At the r2SCAN meta-GGA level, CdS2Te2Zn3 (No. 35) (+1.5% uniaxial strain along [001]) shows a unit-cell edge length a of 8.230 angstrom, a unit cell dimension b of 8.331 angstrom, a lattice constant c of 5.920 angstrom, a density of 5.137 g cm⁻³, a mean nearest-neighbour distance of 2.473 angstrom and a shortest S–X distance (X in the first shell) of 2.389 angstrom. According to DFT-LDA, C5GePb6 (No. 157) has an E_form of 1.39 eV/atom. At the HSE06@PBE level, Cd3S3Se2Zn2 (No. 8) shows a calculated direct band gap of 1.895 eV. At the r2SCAN meta-GGA level, the thorium zirconium oxide ThZr2O6 (No. 12) shows an E_form of -3.83 eV/atom. According to DFT-LDA, GeSe2Sn (No. 166) (+1.5% uniaxial strain along [1-100], other dimensions held) has a strain energy of 1.873 meV atom⁻¹ and a uniaxial stress (tension positive) of 1.631 GPa. At the MACE-MPA-0 (machine-learned potential) level, the barium tin zirconium oxide Ba4SnZr5O15 (No. 65) shows a volume of 15.3 A^3/atom. At the MS2 level, intermetallic Fe6PtCo (No. 123) (-1.5% biaxial strain in the (110) plane) shows a calculated bandgap energy of 0.00 eV. In the lab, unstrained PbFCl (P4/nmm) shows a band gap of 5.2 eV (single crystal, reflection spectroscopy). At the HSE06 hybrid DFT level, matlockite (PbFCl) (P4/nmm) (-0.75% biaxial strain in the (001) plane) shows a calculated bandgap energy of 4.50 eV. At the MACE-MPA-0+D3(BJ) (machine-learned potential) level, AsGa3Sb2 (No. 119) shows a volume of 26.7 A^3/atom. At the HSE06 hybrid DFT level, the scandium indium gallium nitride ScIn2GaN4 (No. 8) (-1.5% biaxial strain in the (001) plane, other dimensions held) shows a calculated direct band gap of 2.215 eV. According to r2SCAN meta-GGA, the cadmium aluminum oxide CdAl2O4 (No. 227) (on the lattice of CdGa2O4) has a CBM effective mass of 0.30 m_0. Experimentally, unstrained Ta2O5 (Pmmm) has a volume of 12.73 Å³/atom (diffraction). According to GGA-PBE, Ta2O5 (Pmmn) (+1% biaxial strain in the (100) plane) has a volume of 14.3 A^3/atom. At the DFT-LDA level, CoGeNiSi (No. 47) shows an electronic DOS in a window of about ±0.2 eV centered on the Fermi energy of 0.581 states/eV per atom and a Fermi-surface average of v_F of 4.641 10⁵ m/s. According to DFT-LDA, Al2SSe (No. 160) has a hole conductivity effective mass (directional harmonic mean) of 0.461 m_0. At the GGA-PBEsol level, the titanium silicide TiSi (No. 65) (-1.2% biaxial strain in the (100) plane) shows an electronic DOS in a window of about ±0.2 eV centered on the Fermi energy of 0.559 states/eV per atom, a strain energy of 2.315 meV atom⁻¹ and a direction-averaged in-plane stress σ_ip (positive for tension) of -2.049 GPa. According to PBE+U, Fe3O6Te (No. 146) has a largest single-site spin moment (m_max) of 4.114 μB. According to GGA-PBEsol, the nickel cobalt silicide NiCoSi2 (No. 123) (on the lattice of RuCoSi2) has a basal-plane ρλ of 7.894 10⁻¹⁶ Ω m² and a product of resistivity and electron mean free path along the c direction of 9.964 10⁻¹⁶ Ω m². According to TPSS, the niobium tungsten selenide NbW3Se8 (No. 44) (+1.5% shear strain between [001] and [010]) (remark: doubtful) has an electronic DOS in a window of about ±0.4 eV centered on the Fermi energy of 0.263 states/eV per atom. At the PET-OMat-S (machine-learned potential) level, intermetallic Mn3Fe5 (No. 35) (at 3 GPa) shows a volume of 11.1 A^3/atom. According to GGA-PBE, the titanium vanadium germanide TiVGe2 (No. 25) (+1.5% shear strain between [001] and [010]) has an electronic DOS in a window of about ±0.2 eV centered on the Fermi energy of 0.671 states/eV per atom, a Fermi-surface average of v_F of 3.899 10⁵ m/s, a strain energy of 1.040 meV atom⁻¹ and a τ of 1.445 GPa. At the r2SCAN meta-GGA level, CsLi7Fe2O6 (C2/m) shows a largest single-site spin moment (m_max) of 3.500 μB. Experiment gives Fe2MnSi (Fm-3m) a saturation moment per atom of 0.44 μB (L2_1). At the r2SCAN meta-GGA level, Heusler Fe2MnSi (remark: not the ground state) shows a net magnetization of 1.37 μ_B/atom. According to r2SCAN meta-GGA, the barium aluminum zirconium oxide BaAl2ZrO6 (No. 121) has a calculated direct band gap of 3.404 eV. At the GGA-PBEsol level, the calcium cadmium zinc oxide CaCdZnO3 (No. 156) (-4.5% biaxial strain in the (0001) plane, other dimensions held) shows a strain energy of 46.33 meV atom⁻¹ and a direction-averaged in-plane stress σ_ip (positive for tension) of -11.48 GPa. Experimentally, KI (Fm-3m) has a volume of 43.78 Å³/atom (diffraction). At the PET-MAD-S 1.6 (machine-learned potential) level, the potassium iodide KI (No. 63) shows a volume of 41.5 A^3/atom. According to DFT-LDA, Fe2O4Si (No. 42) (+4.5% shear strain between [010] and [100]) has a mean nearest-neighbour distance of 1.733 angstrom, a shortest Si–X distance (X in the first shell) of 1.636 angstrom and a maximum first-shell bond length around silicon of 1.643 angstrom. At the DFT-LDA level, SSeTe2W2 (No. 156) shows a CBM effective mass of 0.44 m_0. When MnTe (hexagonal NiAs type, P63/mmc) is measured, the ordered moment is 4.8 μB (for Mn, neutron diffraction). At the DFT-LDA level, the manganese telluride MnTe (No. 63) shows an electronic DOS in a window of about ±0.4 eV centered on the Fermi energy of 0.895 states/eV per atom and a largest single-site spin moment (m_max) of 3.312 μB. According to WC, CCrNTi (No. 8) (+2.4% biaxial strain in the (001) plane) has a net magnetization of 0.00 μ_B/atom. At the GGA-PBEsol level, the rubidium yttrium sulfide RbYS2 (No. 166) (+2% biaxial strain in the (11-20) plane, other dimensions held) shows a strain energy of 7.287 meV atom⁻¹ and a direction-averaged in-plane stress σ_ip (positive for tension) of 2.074 GPa. According to GGA-PBEsol, the cobalt boride Co4B3 (No. 15) (at 7.5 GPa) (remark: doubtful: the average over energy may be far from the value at the Fermi level itself, and can even change the other way) has an electronic DOS in a window of about ±0.4 eV centered on the Fermi energy of 0.903 states/eV per atom. At the GGA-PBE level, intermetallic PdNiAg2 (No. 47) (spins alternating (100) planes) shows a volume of 15.4 A^3/atom.